Calculated properties

r²SCAN+rVV10 predicts that SrSnN2 [R-3m] has a bulk modulus B of 146 GPa. r²SCAN+U predicts that MgMnB2O5 [P-1] has a bulk modulus B of 124 GPa. r²SCAN+rVV10 gives Pb4SbP3 [P-3] a bulk modulus B of 26 GPa. r²SCAN gives SrPt2AuB [P4mm] a bulk modulus B of 140 GPa. r²SCAN gives NbMoSi4 [P4/mmm] a bulk modulus B of 199 GPa. r²SCAN+rVV10 predicts that Tm5S7 [C2/m] has a bulk modulus B of 92 GPa. r²SCAN predicts that Hf2CO [R-3m] has a bulk modulus B of 221 GPa. Experimentally, YB6 (Pm-3m) has a bulk modulus of 165.9 GPa (cubic CaB6-type, 300 K, synchrotron X-ray diffraction in diamond anvil cell). r²SCAN predicts that YB6 [Pm-3m] has a bulk modulus B of 180 GPa. r²SCAN gives Y2Co3Al9 [Cmcm] a bulk modulus B of 120 GPa. r²SCAN+rVV10 predicts that Zr3Ag [P63/mmc] has a bulk modulus B of 101 GPa. PBEsol predicts that LuHfPbC [P63mc] has a bulk modulus B of 113 GPa. r²SCAN predicts that LiSiBO4 [I-4] has a bulk modulus B of 102 GPa. r²SCAN predicts that K2CoPt2S4 [C2/m] has a bulk modulus B of 31 GPa. LDA gives Mo4C3 [C2/m] a bulk modulus B of 350 GPa. r²SCAN predicts that CaY5P2S4 [P-3m1] has a bulk modulus B of 87 GPa. r²SCAN predicts that SrMn2GaAs3 [R3m] has a bulk modulus B of 53 GPa. PBEsol gives Nd2BiO2 [I4/mmm] a bulk modulus B of 69 GPa. r²SCAN+rVV10 gives LiNiAl2 [Fm-3m] a bulk modulus B of 116 GPa. r²SCAN predicts that YTa2O5N [P21] has a bulk modulus B of 192 GPa. r²SCAN predicts that Li6BeO4 [P42/nmc] has a bulk modulus B of 103 GPa. r²SCAN gives KLaAlNbO6 [F-43m] a bulk modulus B of 192 GPa. r²SCAN+rVV10 predicts that GeSiSe4 [I-4] has a bulk modulus B of 25 GPa. r²SCAN+U gives LiFe2CrRh2O8 [P43212] a bulk modulus B of 186 GPa. r²SCAN+rVV10 gives LiTaI6 [R-3] a bulk modulus B of 18 GPa. r²SCAN+rVV10 gives Cs3RbPb2Ge2 [C2] a bulk modulus B of 12 GPa. r²SCAN gives HfCoAl2 [Cmcm] a bulk modulus B of 148 GPa. r²SCAN+rVV10 predicts that Pd5P8S2 [P21/c] has a bulk modulus B of 94 GPa. r²SCAN gives MgCu2HgSn2 [P-4m2] a bulk modulus B of 73 GPa. r²SCAN+rVV10 gives LiGaSb4 [F222] a bulk modulus B of 28 GPa. r²SCAN predicts that MgAl2SiF12 [R-3] has a bulk modulus B of 47 GPa. r²SCAN gives Lu2O2(O2) [P21/c] a bulk modulus B of 171 GPa. r²SCAN predicts that Ca3Sc4O8 [C2/m] has a bulk modulus B of 152 GPa.